r²SCAN+rVV10 run on Be3Ge2SiAs6 (space group Pna21) finished: shear modulus = 60 GPa, Young's modulus = 144 GPa
the study of adsorption in HSE06 (starting from r²SCAN's structures) run on PdCu47Ge6(001) surface (space group P1) finished: adsorption energy of CO by HSE06 = -0.51 eV
DFT-r2SCAN run on MgZnSnO4(210) surface (space group P4122) finished: surface energy = 1.66 J/m2
an estimate of Ce³⁺'s light (r²SCAN+U ΔSCF and a learned potential's force constants, scaled to measurement) run on NaLi2Gd2AlSi2O8F4 (space group Ibca) finished: estimated energy of Ce³⁺'s 5d-4f emission = 2.46 eV